Computed values

GFN1-xTB (tight binding) predicts that InB4NAs4 (R3m, rhombohedral) ((10-10)-plane biaxial strain: +2.4%) has a volume of 13.9 Å³ per atom.
DFT-HSE06 gives Ag5BrI4 (I4/mmm) (on the lattice of Na5BrI4) a calculated smallest direct gap of 3.022 eV.
DFT-HSE06 gives monoclinic wolframite-type CuWO4 (remark: not the ground state; doubtful) a calculated band gap of 3.08 eV. In the lab, CuWO4 (triclinic, wolframite-related, P-1) shows a band gap of 2.3 eV (300 K, optical absorption).
DFT-PBEsol gives YPt2Pd (Cmmm, orthorhombic) a volume of 16.7 Å³ per atom.